Computed values

## Pb2MgSe3 [Immm], ε_biax = +1% in the (001) plane
LDA results
average electron effective mass: 0.18 m₀

## TaPt2Ni [I4/mmm], +3% strain along [001], no Poisson relaxation
r²SCAN results
calculated electronic band gap: 0.0 eV

## YAuSi [P63/mmc], on the lattice of YCuSi
GGA-PBEsol results
N(E) within ~0.2 eV of EF: 0.387 states/eV per atom
Voigt–Reuss–Hill shear modulus: 73.60 GPa
E_Hill: 192.8 GPa
elastic stiffness coefficient c11: 338.6 GPa
elastic stiffness coefficient c12: 165.2 GPa
elastic stiffness coefficient c13: 126.9 GPa

## Ag2MnSO6 [R3]
r²SCAN results
total magnetic moment per atom: 0.3 μ_B/atom

## Ni2MnGa [I4/mmm], pressure: 15 GPa
PBEsol+SOC results
maximum local spin moment: 3.071 μB
largest orbital moment magnitude on any atom: 0.028 μB
expt.: Ni2MnGa (Fm-3m) at ambient pressure: ordered moment 3.05 μB (for Mn, 220 K, powder neutron diffraction)

## Hf3Ir2PdGaAl2 [Amm2]
PET-MAD-S 1.6 (machine-learned potential) results
Voigt–Reuss–Hill shear modulus: 82.73 GPa
E_Hill: 212.9 GPa
ν (Hill average): 0.287
polycrystalline longitudinal sound velocity: 4.680 km s⁻¹
shear sound speed (polycrystalline): 2.559 km s⁻¹
ΘD (elastic): 331.7 K

## CuAlBr4 (copper(I) tetrabromoaluminate) [I-4]
r²SCAN results
bulk modulus B0: 11 GPa

## PuAl2 [Cmmm]
GGA-PBEsol results
total magnetic moment per atom: 0.0 μ_B/atom

## Sc5Sb [Cmmm], keeping the Ti5Sb lattice
r²SCAN results
average distance from each atom to its closest neighbor: 2.841 angstrom
average nearest-neighbor distance at the 12-coordinate Sc site: 2.933 angstrom

## MnVRh10 [Imm2]
SevenNet-0 (machine-learned potential) results
remark: not the ground state; without LO-TO splitting
highest-frequency Γ mode without LO–TO splitting: 222 cm-1

## D019 Ti3In [P63/mmc], +0.5% uniaxial strain along [1-100]
r²SCAN results
average transverse strain: -0.156 %

## FeB2 (iron diboride) [P6/mmm], keeping the AlB2 lattice
vdW-DF2 results
total magnetic moment per atom: 0.9 μ_B/atom

## Al2TeSe [P63mc]
rev-vdW-DF2 results
mh* (harmonic average over directions): 0.335 m₀
Voigt–Reuss–Hill shear modulus: 15.96 GPa
E_Hill: 39.96 GPa
elastic stiffness coefficient c11: 77.72 GPa
elastic stiffness coefficient c12: 20.62 GPa

## MnBO3 [R-3c]
GGA-PBEsol results
crystallographic density Dx: 4.265 g cm⁻³
average distance from each atom to its closest neighbor: 1.512 angstrom
lattice parameter along the a axis: 4.608 angstrom
lattice parameter c: 14.45 angstrom
average nearest-neighbor distance at the 6-coordinate Mn site: 2.016 angstrom

## MnB (manganese monoboride) [Cmcm], ε_biax = -0.8% in the (010) plane
r²SCAN results
total magnetic moment per atom: 1.0 μ_B/atom
expt.: unstrained MnB (Cmcm): saturation moment per atom 0.77 μB (10 K, vibrating-sample magnetometry)

## Ca2AlNbO6 [Fm-3m]
WC results
average electron effective mass: 0.76 m₀

## TaO2 (tantalum dioxide) [P-3m1]
rVV10 results
N(E) within ~0.2 eV of EF: 0.747 states/eV per atom
mean Fermi velocity ⟨vF⟩: 2.975 10⁵ m/s

## Hf2Ti3Fe [R-3m]
optPBE-vdW results
N(E) within ~0.2 eV of EF: 1.063 states/eV per atom

## Nb3VAs4Te4 [C2]
mBEEF results
N(E) within ~0.4 eV of EF: 0.446 states/eV per atom
spin polarisation near the Fermi level: 23.29 %
maximum local spin moment: 2.156 μB

## Y3N2 [R-3m]
MACE-MPA-0 (machine-learned potential) results
remark: doubtful: the cell is unstable against strain in DFT
bulk modulus B0: 79 GPa

## CeIrAl4Ga2 [P4/mmm]
r2SCAN-L results
calculated electronic band gap: 0.0 eV

## Zn2SnPbAs2Sb2 [Ama2]
r²SCAN results
calculated electronic band gap: 0.0 eV

## CrIn [Fd-3m]
mBEEF results
cell volume per atom: 19 Å^3/atom

## Co2AgS4 [Fd-3m]
GGA-PBEsol results
N(E) within ~0.4 eV of EF: 0.519 states/eV per atom